Al3NAs2 [I-4m2]; PET-OMat-S (machine-learned potential); bulk modulus 91 GPa
wurtzite ZnSe [P63mc, #186]; PET-OMAD-S (machine-learned potential); bulk modulus 64 GPa [measured: ZnSe (zincblende, F-43m): bulk modulus 62.4 GPa]
KMnP [P4/nmm]; PBEsol; bulk modulus 12 GPa
Cu2InGaO4 [C2/m, #12]; MACE-MPA-0 (machine-learned potential); bulk modulus 126 GPa
WN [P63mc]; PET-MAD-S 1.6 (machine-learned potential); bulk modulus 261 GPa [measured: WN (P-6m2): bulk modulus 383 GPa]
WTiMo2S8 [P-6m2]; GFN1-xTB (tight binding) (remark: doubtful: it relaxed to a cell whose proportions differ from the given one's by over 8%); bulk modulus 57 GPa
rock-salt CdSe, initially in the B1 phase; PBE+D3(BJ); bulk modulus 69 GPa [measured: bulk modulus 74 GPa (6-coordinate, high-pressure phase)]
In5AlP6 [P3m1, #156]; PET-MAD-S 1.6 (machine-learned potential); bulk modulus 67 GPa
21R-SiC [R3m]; SevenNet-l3i5 (machine-learned potential); bulk modulus 205 GPa [measured: SiC (phase not stated): bulk modulus 227 GPa]
Mn2Co4TlGa [R-3m, #166]; PET-OMat-S (machine-learned potential); bulk modulus 138 GPa
Al2GeSiO7 [Cm]; MACE-MPA-0 (machine-learned potential); bulk modulus 161 GPa
Cd3SeTe2 [I-4m2, #119]; LDA; bulk modulus 50 GPa
rock-salt TiN; r2SCAN; bulk modulus 297 GPa [measured: bulk modulus 318 GPa (rock-salt)]
LuAl3C3 [P63/mmc, #194], constrained to the ScAl3C3 lattice; PET-MAD-S 1.6 (machine-learned potential); bulk modulus 177 GPa
Cs2ZnS2 [Ibam, #72]; PET-OMat-S (machine-learned potential); bulk modulus 18 GPa
MgZnGe2O6 [R3, #146]; SevenNet-l3i5 (machine-learned potential); bulk modulus 161 GPa